Computed values

[r²SCAN+rVV10] Mg2VSe4F [C2/m, no. 12] (remark: the magnetic order is undecided): largest atomic moment = 1.98 μB, magnetisation = 0.17 T, size of the spin polarisation at Fermi level = 74 %, lead of parallel spins over the best other order = 0.0 meV per magnetic atom
[r2SCAN] SrLaCrRuO6 [P2/c, no. 13]: largest atomic moment = 2.27 μB, magnetisation = 0.00 T, lead of parallel spins over the best other order = -94 meV per magnetic atom
[r2SCAN] FeGa3N4 [P3m1, no. 156]: largest atomic moment = 3.37 μB, magnetisation = 0.00 T, lead of parallel spins over the best other order = -511 meV per magnetic atom
[r²SCAN+rVV10] MnCrTe2 [P2/c, no. 13]: largest atomic moment = 4.34 μB, magnetisation = 0.00 T, size of the spin polarisation at Fermi level = 0.00 %, lead of parallel spins over the best other order = -37 meV per magnetic atom
[r2SCAN] BaNiC [P3] (remark: the magnetic order is undecided): largest atomic moment = 0.79 μB, magnetisation = 0.07 T, size of the spin polarisation at Fermi level = 39 %, lead of parallel spins over the best other order = 0.0 meV per magnetic atom
[r2SCAN] MoMnCo2 [Fm-3m, no. 225]: largest atomic moment = 3.51 μB, magnetisation = 1.55 T, size of the spin polarisation at Fermi level = 28 %, lead of parallel spins over the best other order = 110 meV per magnetic atom
[r2SCAN] Ag3NiPd6Se8 [P1, no. 1] (remark: the magnetic order is undecided): largest atomic moment = 1.14 μB, magnetisation = 0.05 T, size of the spin polarisation at Fermi level = 51 %, lead of parallel spins over the best other order = 1 meV per magnetic atom
[r2SCAN] YMnNi2As2 [P-3m1, no. 164]: largest atomic moment = 3.83 μB, magnetisation = 0.00 T, size of the spin polarisation at Fermi level = 0.00 %, lead of parallel spins over the best other order = -11.1 meV per magnetic atom
[r²SCAN+U] LuCu3CrTc3O12 [R-3]: largest atomic moment = 2.35 μB, magnetisation = 0.17 T, lead of parallel spins over the best other order = -166 meV per magnetic atom
[r2SCAN] CoIr2Te4 [Fd-3m, no. 227] (remark: the magnetic order is undecided): largest atomic moment = 2.02 μB, magnetisation = 0.00 T
[r2SCAN] TbFe2SiC [C2/c] (remark: 4f moments left out): largest atomic moment = 2.06 μB, magnetisation = 0.00 T, size of the spin polarisation at Fermi level = 0.00 %, lead of parallel spins over the best other order = -139 meV per magnetic atom
[r²SCAN+U] CrV3O7 [P-1, no. 2] (remark: the magnetic order is undecided): largest atomic moment = 2.42 μB, magnetisation = 0.74 T, lead of parallel spins over the best other order = 0.0 meV per magnetic atom
[r²SCAN+rVV10] CdCr2Te4 [Fd-3m, no. 227]: largest atomic moment = 3.16 μB, magnetisation = 0.36 T, lead of parallel spins over the best other order = 18 meV per magnetic atom
[HSE06] NaFeO2 [Fdd2, no. 43]: largest atomic moment = 3.69 μB, magnetisation = 0.00 T, lead of parallel spins over the best other order = -334 meV per magnetic atom; vs experiment: NaFeO2 (R-3m): saturation moment per atom 1.25 μB (in a saturating field, pulsed-field magnetization to 25 T); NaFeO2 (β, Pna21): ordered moment 4.2 μB (for Fe, 290 K)
[r2SCAN] TiMnH [P4/nmm, no. 129]: largest atomic moment = 3.43 μB, lead of parallel spins over the best other order = -86 meV per magnetic atom
[r2SCAN] Y7B3 [P63mc, no. 186]: largest atomic moment = 0.16 μB, magnetisation = 0.10 T, size of the spin polarisation at Fermi level = 86 %